Within DFT (PBEsol), RhSn2 (Fddd) is found to have a heat of formation of -0.4 eV/atom.
Within r2SCAN+rVV10, Nb2Pt (#129) is found to have a heat of formation of -0.4 eV/atom.
Ba2MgS4Sr (#10) was studied in HSE06 hybrid DFT, where its heat of formation equals -2.0 eV/atom.
BaCu2Ge (#194) was studied in DFT-LDA (remark: doubtful: it includes the strain energy of another functional's geometry), where its heat of formation equals -0.3 eV/atom.
Within r2SCAN meta-GGA, Ba3O9TaTi2 (#164) is found to have a heat of formation of -3.4 eV/atom.
BiS3Sb3Te3 (#6) was studied in r2SCAN+D3(BJ), where its heat of formation equals -0.2 eV/atom.
Cd2S3TeZn2 (#8) was studied in rMS-RPBEl (remark: doubtful: it includes the strain energy of another functional's geometry), where its heat of formation equals -0.5 eV/atom.
Ba2SrCaS4 (Imma) was studied in PET-OMat-S+D3(BJ) (machine-learned potential), where its heat of formation equals -2.2 eV/atom.
Ti4CrNi3 (P4/mmm) was studied in r2SCAN meta-GGA (remark: doubtful: it includes the strain energy of another functional's geometry), where its heat of formation equals -0.2 eV/atom.
Within PBEsol+D3(BJ), L12 Ir3Nb is found to have a heat of formation of -0.6 eV/atom.
Within rVV10, C10H8N2 (#14) is found to have a heat of formation of 0.1 eV/atom.
Au4HfHg (#12) was studied in DFT (PBEsol), where its heat of formation equals -0.3 eV/atom.
Within PET-OMat-S (machine-learned potential), C3CrN3Nb5 (#156) is found to have a heat of formation of -0.6 eV/atom.
BiIrO6Pb2 (#148) was studied in DFT (PBEsol), where its heat of formation equals -1.0 eV/atom.
Within AM05, Co4Ir2MoTa (#38) (remark: doubtful: it includes the strain energy of another functional's geometry) is found to have a heat of formation of -0.3 eV/atom.
Within r2SCAN+rVV10, nickel diselenide (NiSe2) (#61) is found to have a heat of formation of -0.3 eV/atom. In the lab, NiSe2 (Pa-3) shows a formation enthalpy of -26 kcal/mol (298 K).
Al2Au3GaZn3Zr3 (#2) was studied in HSE06 hybrid DFT, where its heat of formation equals -0.5 eV/atom.
Within SevenNet-l3i5 (machine-learned potential), O6SnSr2Zr (#25) is found to have a heat of formation of -2.7 eV/atom.
Ga3N8Sc5 (#65) was studied in HSE06 hybrid DFT, where its heat of formation equals -1.3 eV/atom.
Al2CdO6Sn (#164) was studied in DFT-LDA (remark: doubtful: it includes the strain energy of another functional's geometry), where its heat of formation equals -2.3 eV/atom.
CuIn4O8Sc (#216) was studied in DFT (PBEsol), where its heat of formation equals -1.8 eV/atom.
Within r2SCAN meta-GGA, Fe3SiU2 (#194) (remark: doubtful: it includes the strain energy of another functional's geometry) is found to have a heat of formation of -0.1 eV/atom.
iodine trichloride (ICl3) (#2) was studied in PET-MAD-S 1.6 (machine-learned potential) (remark: doubtful: it includes the strain energy of another functional's geometry), where its heat of formation equals -0.3 eV/atom. In the lab, ICl3 (P-1) shows a formation enthalpy of -89.5 kJ/mol, or -0.232 eV/atom (298 K).
F6LiRbTi (#149) was studied in PET-MAD-S 1.6 (machine-learned potential), where its heat of formation equals -3.5 eV/atom.
Within HSE06 hybrid DFT, BiNbO6Pb2 (#146) (remark: doubtful: it includes the strain energy of another functional's geometry) is found to have a heat of formation of -1.7 eV/atom.
Bi3Se4 (#166) was studied in r2SCAN+rVV10, where its heat of formation equals -0.3 eV/atom. In the lab, it shows a formation enthalpy of -204.5 kJ/mol (powder, 298 K, EMF of concentration cells).
Al2As3In2N (#115) was studied in DFT (PBEsol), where its heat of formation equals -0.2 eV/atom.
Within revTPSS, HfSb2Sr (#166) (remark: doubtful: it includes the strain energy of another functional's geometry) is found to have a heat of formation of -0.8 eV/atom.
CdO6Sb2 (#162) was studied in DFT-LDA (remark: doubtful: it includes the strain energy of another functional's geometry), where its heat of formation equals -1.7 eV/atom.
Within HSE06 hybrid DFT, Ta3SnGe5 (C2) is found to have a heat of formation of -0.2 eV/atom.
Within DFT (PBEsol), As2Ca2Ge (#36) is found to have a heat of formation of -0.8 eV/atom.
HgB2GeO6 (R-3) was studied in DFT (PBEsol), where its heat of formation equals -1.8 eV/atom.